First-principles data

Compound; Space group; System; Functional; Remark; Result; expt.
phase III potassium nitrate; -; (10-10) plane strained biaxially by -0.5%; r2SCAN+D3(BJ); -; "orientationally averaged effective hole mass (harmonic average) 3.340 m0; strain energy 0.209 meV per atom; average in-plane stress (tensile positive) -0.163 GPa"; -
Sr2GaSn; Amm2; -; MS-PBEl; -; "D(E) averaged from about 0.2 eV below to about 0.2 eV above EF 0.357 states/eV per atom; mean carrier speed at the Fermi energy 3.861 10⁵ m/s"; -
Bi2Ba2O5; No. 14; -; MACE-MPA-0+D3(BJ) (machine-learned potential); -; average volume per atom 19.2 A^3/atom; -
Zn2AgMg; No. 139; -; hybrid DFT (HSE06); -; "D(E) averaged from about 0.2 eV below to about 0.2 eV above EF 0.230 states/eV per atom; mean carrier speed at the Fermi energy 11.36 10⁵ m/s; Hill-averaged shear modulus GH 21.71 GPa; E_Hill 58.75 GPa; elastic constant C11 80.95 GPa; elastic constant C12 61.57 GPa"; -
SnCu2Te3; No. 44; (010) plane strained biaxially by +1%; HLE17; -; D(E) averaged from about 0.2 eV below to about 0.2 eV above EF 0.103 states/eV per atom; -
V4GePN2; No. 187; -; PBEsol+DMFT; -; "maximum long-time d-shell magnetic moment in the paramagnetic phase 0.288 μ_B; maximum instantaneous local moment of a d shell 1.843 μ_B; QP mass enhancement 1.318"; -
LaRu3B2; P6/mmm; -; PET-OMat-S (machine-learned potential); -; average volume per atom 13.7 A^3/atom; volume 13.63 Å³/atom (diffraction)
Ga2PdRu; No. 225; -; PBEsol+SOC; -; average volume per atom 13.8 A^3/atom; -
WTaCN; No. 31; -; DFT-PBEsol; -; Debye temperature from elastic wave velocities 569.4 K; -
AlIn2N3; No. 119; (001) plane strained biaxially by +0.75%; DFT (r2SCAN); -; average volume per atom 13.8 A^3/atom; -
Sn2Sc; No. 63; -; hybrid DFT (HSE06); -; average volume per atom 23.5 A^3/atom; -
CuSc2Mg2; No. 139; -; SevenNet-0 (machine-learned potential); -; bulk modulus K 64 GPa; -
Al2LaSi2; No. 164; -; DFT (r2SCAN); -; enthalpy of formation -0.46 eV per atom; -
copper germanide; No. 221; -; DFT (LDA); -; bulk modulus K 162 GPa; -
Zn2OS; No. 122; -; vdW-DF2; -; maximum phonon frequency at Γ (simulation cell) 406.9 cm^-1; -
rocksalt lead selenide; No. 225; (110) plane strained biaxially by -1.2%; DFT (LDA); -; wavenumber of the lowest-lying optical phonon at the Brillouin zone centre (negative if imaginary) 54.23 cm^-1; -
Sc2N; No. 166; -; DFT (r2SCAN); -; enthalpy of formation -1.44 eV per atom; -
HgBe3S2Se2; Pmm2; -; MACE-MPA-0 (machine-learned potential); -; average volume per atom 18.7 A^3/atom; -
Au5Al; Cmmm; -; hybrid DFT (HSE06); -; D(E) averaged from about 0.2 eV below to about 0.2 eV above EF 0.252 states/eV per atom; -
SnCuPdAg; No. 119; -; DFT-PBEsol; -; "D(E) averaged from about 0.2 eV below to about 0.2 eV above EF 0.367 states/eV per atom; mean carrier speed at the Fermi energy 8.845 10⁵ m/s; Hill-averaged shear modulus GH 32.31 GPa; E_Hill 89.88 GPa; elastic constant C11 158.8 GPa; elastic constant C12 126.9 GPa"; -
Cu3O; No. 162; -; hybrid DFT (HSE06); doubtful; calculated Eg 0.34 eV; -
MgLiKTe2; No. 156; -; vdW-DF3-opt2; -; wavenumber of the lowest-lying optical phonon at the Brillouin zone centre (negative if imaginary) 57.20 cm^-1; -
GeInSbSe; P3m1; -; SevenNet-0+D3(BJ) (machine-learned potential); -; "Hill-averaged shear modulus GH 8.77 GPa; E_Hill 24.10 GPa; elastic constant C11 55.13 GPa; elastic constant C12 27.98 GPa; elastic constant C13 19.46 GPa; elastic constant C33 46.68 GPa"; -
CaAs2; No. 11; -; DFT-PBEsol; -; enthalpy of formation -0.76 eV per atom; -